DFT results

- CoNi2Li in P4/mmm: DFT (LDA) density of states N(E) averaged over approximately E_F ± 0.2 eV 0.834 states/eV per atom, Fermi velocity averaged over the Fermi surface 3.049 10⁵ m/s, spin polarization near the Fermi level -48.79 %, largest local magnetic moment (spin contribution) 1.527 μB
- RhCuAl6 in P-6m2, no. 187: PET-OMat-S (machine-learned potential) lowest zone-center optical phonon frequency (negative if imaginary) -144.0 cm⁻¹
- CrIr3 in P63/mmc, no. 194, uniaxial [0001] strain of +1.5%: MVS calculated VBM–CBM gap 0.00 eV
- MnIr3O8 in R-3m, no. 166, uniaxial [11-20] strain of +2%: DFT-HSE06 (remark: doubtful: the cells may be in different spin or electronic states, so their differences needn't come from the stated change) magnetization M 0.21 μB/atom
- C28H30O2S2 in P-1, at 4 GPa: HSE06+D3 m_e* 1.19 m₀
- CdAl4Sb4Se in R3m, no. 160, uniaxial [11-20] strain of -2.4%: DFT-r2SCAN m_e* 0.15 m₀
- Ni5In2 in Cccm, no. 66: DFT-r2SCAN density of states N(E) averaged over approximately E_F ± 0.4 eV 0.941 states/eV per atom
- Al2SnSe in I-42d, no. 122: TM V/N 26.3 Å³/atom
- B20 MnSi in P213: OFR2 calculated VBM–CBM gap 0.00 eV [experiment: band gap 0 eV (a metal, no gap)]
- Pd7PbP2 in I4/mmm, no. 139, (001) biaxial strain, ε = -2.4%: PET-OMat-S (machine-learned potential) strain energy E_s 13.44 meV per atom, avg. in-plane stress (+ = tension) -5.662 GPa
- Sr2Co3Ag4 in Fmmm, no. 69: MS-B86bl (remark: not the ground state; doubtful: it includes the strain energy of another functional's geometry) E_f 0.10 eV atom⁻¹
- cubic perovskite lead metastannate in Pm-3m, no. 221: RS-DDH calculated minimum vertical band gap 4.197 eV, median of the optical transition energies 7.617 eV [experiment: PbSnO3 (Fd-3m): band gap 2.8 eV (powder, UV-vis diffuse reflectance)]
- TiSSe in I212121: PET-MAD-S 1.6+D3(BJ) (machine-learned potential) V/N 26.3 Å³/atom
- AgIn2Cl7 in R-3m, no. 166: DFT-r2SCAN V/N 24.0 Å³/atom
- CaSnS2 in P4/nmm, no. 129, initial space group: Pmn21: DFT-r2SCAN V/N 24.1 Å³/atom
- AlB2-type tantalum diboride in P6/mmm, no. 191: PET-OMat-S (machine-learned potential) (remark: without LO-TO splitting) ω_max(Γ) 776 cm⁻¹
- Y3C in R-3m, no. 166, pressure: 1 GPa: MACE-MPA-0 (machine-learned potential) V/N 25.5 Å³/atom
- Lu2ZnGe2 in Immm, no. 71: r2SCAN+SOC density of states N(E) averaged over approximately E_F ± 0.2 eV 0.603 states/eV per atom
- GaAl3B2N6 in P3m1: PET-OMat-S (machine-learned potential) V/N 9.3 Å³/atom
- S in I4/mmm: rev-vdW-DF2 V/N 22.2 Å³/atom [experiment: S (Fddd): volume 25.76 Å³/atom (298 K, diffraction)]
- SrIn2O4 in Ama2, +1.5% biaxial strain in the (001) plane: HSEsol calculated VBM–CBM gap 2.73 eV [experiment: unstrained SrIn2O4 (tunnel structure, Pnma): band gap 3.6 eV]
- Ti6In2O in Fm-3m, no. 225: DFT-HSE06 calculated VBM–CBM gap 0.40 eV
- C26H8Br2F14N2O4 in P-1, no. 2, pressure: 1 GPa: rVV10 m_e* 2.13 m₀
- In2AsSb in F-43m: MS1 (remark: doubtful: it includes the strain energy of another functional's geometry) E_f -0.17 eV atom⁻¹
- 3R-molybdenum disulfide in R3m, no. 160, +4.5% shear, axes [11-20] and [0001]: DFT (LDA) strain energy E_s 2.699 meV per atom, shear stress 1.114 GPa
- Fe5Ir in Cmmm, no. 65, pressure: 2.5 GPa: DFT-PBEsol magnetization M 2.13 μB/atom
- CaIn2SiO6 in Cc, no. 9, pressure: 6 GPa: DFT-r2SCAN longest center-to-vertex distance in the O coordination polyhedron 2.464 Å, volumetric strain -5.352 %
- MgTi2O4 in Cmcm, -3% biaxial strain in the (001) plane: GFN1-xTB (tight binding) density of states N(E) averaged over approximately E_F ± 0.4 eV 0.919 states/eV per atom, strain energy E_s 12.41 meV per atom, avg. in-plane stress (+ = tension) -7.822 GPa
- NbMo3Se3Te5 in P3m1, no. 156: PET-OMat-S (machine-learned potential) (remark: doubtful: it includes the strain energy of another functional's geometry) E_f -0.43 eV atom⁻¹
- CaIn2GeO6 in R3, no. 146, R3 ordering, 60% unlike pairs: DFT-PBEsol (remark: doubtful) hole effective mass m_h* harmonically averaged over directions 3.776 m₀
- HfZr2Rh3 in Immm, no. 71: DFT (LDA) density of states N(E) averaged over approximately E_F ± 0.2 eV 0.471 states/eV per atom
- Au2Ag2Ga in C2/c, no. 15: PET-OMat-S (machine-learned potential) V/N 17.7 Å³/atom